ordered Hf0.5Ti0.5S2 (space group I-4m2, no. 119), at a pressure of 5 GPa | PBEsol | a-axis lattice constant: 4.858 Å | length of lattice vector c: 9.710 Å | ρ_calc: 5.138 g/cm³ | avg. NN distance rNN: 2.401 Å
ferruccite (sodium fluoborate) (space group Cmcm, no. 63), +1% (001) biaxial strain | LDA | theoretical minimum direct energy gap: 8.548 eV
RbK5Cl6 (space group C2/m, no. 12), +0.75% (100) biaxial strain | PBEsol | a-axis lattice constant: 7.668 Å | lattice constant b: 13.46 Å | length of lattice vector c: 7.772 Å | ρ_calc: 2.171 g/cm³ | avg. NN distance rNN: 3.118 Å | smallest first-neighbour distance of chlorine: 3.093 Å
Na4SeSO8 (space group F222, no. 22), ε_[100] = -3.6%, uniaxial | PBEsol (remark: doubtful) | directional harmonic mean hole mass ⟨1/mh*⟩⁻¹: 4.732 mₑ
ordered W0.75Mo0.25O2 (space group P-6m2, no. 187) | r2SCAN | mean high-frequency relative permittivity: 8.645 | n∞ (orientational average): 2.940
NbSiCSn (space group P3m1, no. 156) | r2SCAN | near-Fermi-level density of states (DOS, window half-width ≈ 0.2 eV): 0.683 states/eV per atom
PMnO3 (space group P4mm, no. 99) | PBE (remark: not the ground state) | theoretical bandgap: 0.00 eV
lonsdaleite germanium, ε_[11-20] = +3%, uniaxial | GFN1-xTB (tight binding) | theoretical bandgap: 0.00 eV
ordered Sn0.25Ge0.625Si0.125 (space group I-42m, no. 121), -2% (001) biaxial strain | LDA | E_strain: 7.550 meV per atom | average of the two in-plane principal stresses (tension taken as positive): -2.597 GPa
TiTaAl6 (space group Cmmm, no. 65) | EAM (force field) | Voigt–Reuss–Hill shear modulus: 21.10 GPa | VRH Young's modulus: 58.96 GPa | Poisson's ratio from the Hill-averaged bulk and shear moduli: 0.397 | speed of sound (longitudinal, polycrystalline): 5.062 km s⁻¹ | vt (polycrystal): 2.089 km s⁻¹ | Debye temperature from elastic constants: 274.9 K
TaMoSe2Te2 (space group P3m1, no. 156), +2.4% (0001) biaxial strain | LDA | near-Fermi-level density of states (DOS, window half-width ≈ 0.2 eV): 0.529 states/eV per atom | E_strain: 14.41 meV per atom | average of the two in-plane principal stresses (tension taken as positive): 4.206 GPa
lithium iodide (space group P6_3mc, no. 186) | HSE06@PBE | theoretical bandgap: 5.36 eV; vs observed: LiI (P63mc): optical gap 6.12 eV (film, exciton spectrum)
Sc3LaN (space group Pm-3m) | MACE-MPA-0 (machine-learned potential) (remark: without LO-TO splitting) | highest phonon wavenumber at q = 0 (without LO–TO splitting): 190 cm⁻¹
Co2WMoO8 (space group P2, no. 3), ε_[100] = -3.6%, uniaxial | PET-OMat-S (machine-learned potential) | E_strain: 6.435 meV per atom | applied uniaxial stress (σ > 0 for tension): -5.023 GPa
Co6TiSiGe5 (space group P6mm), +1.5% uniaxial strain along [0001], other dimensions held | r2SCAN | near-Fermi-level density of states (DOS, window half-width ≈ 0.4 eV): 0.787 states/eV per atom | near-EF spin polarization: -27.41 % | maximum local spin moment: 1.096 μ_B
NaSi2N3 (space group Cmc2_1, no. 36) | PBEsol | atomic volume: 10.6 Å³ per atom; vs observed: volume 10.59 Å³/atom (293 K, diffraction)